Computed values

SnPtS3Se (space group P3m1) (-2.4% biaxial strain in the (0001) plane, other dimensions held) was studied in PBE+D3(BJ), where its energy difference ΔE with respect to the unstrained lattice equals 15.77 meV/atom and its mean biaxial stress (tension positive) equals -5.216 GPa. Zn₂NCl (space group P3m1) was studied in HSE, where its computed lowest direct bandgap equals 1.175 eV. Measurements on Zn2NCl (Pna21) find a band gap of 3.21 eV. Within GGA-PBEsol, NiAs-type MoN ((0001)-plane biaxial strain: +1.5%) is found to have a N(E) within ~0.2 eV of EF of 0.470 states/eV per atom, an average vF of 6.947 10⁵ m/s, an energy difference ΔE with respect to the unstrained lattice of 8.833 meV/atom and a mean biaxial stress (tension positive) of 9.993 GPa. Within r2SCAN+D4, ordered Cd₀.₅Hg₀.₅Se (space group P3m1) ((0001)-plane biaxial strain: -1%) (remark: doubtful: the gap is so narrow that the bands may be crossed or inverted) is found to have a computed electronic band gap of 0.1 eV.